Calculated properties

At the r²SCAN+rVV10 level, Ca3 Ge3 Sn2 [Cmcm, no. 63] shows a volume of 25.4 Å³/atom.
According to r2SCAN meta-GGA, In1 Na1 Te2 [I-42d, no. 122] has a volume of 38.4 Å³/atom. When In1 Na1 Te2 (I4/mcm) is measured, the volume is 31.53 Å³/atom (diffraction).
At the r²SCAN+rVV10 level, Co1 Er1 Si2 [I41/amd, no. 141] shows a volume of 15.6 Å³/atom.
According to r2SCAN meta-GGA, Sc1 Se1 Te1 Y1 [R3m, no. 160] has a volume of 24.7 Å³/atom.
According to optB86b-vdW, Ge2BrCl3 [P3m1] has a volume of 27.0 Å³/atom.
At the r2SCAN meta-GGA level, B2 Ca1 O2 S2 [R-3, no. 148] shows a volume of 17.4 Å³/atom.
At the r2SCAN meta-GGA level, Ge1 Ni2 Zr1 [P63/mmc, no. 194] shows a volume of 14.2 Å³/atom.
According to r2SCAN meta-GGA, Sc3TlC [Pm-3m] has a volume of 18.7 Å³/atom.